Simulation summary

crystal	space group	experimental value	theory	volume [Å³/atom]
Al₂PBi	Pmc2₁, No. 26	-	PET-OMAD-S (machine-learned potential)	25.4
D022 TaNi₃	I4/mmm, No. 139	volume = 12.26 Å³/atom (diffraction)	r2SCAN+SOC	12.0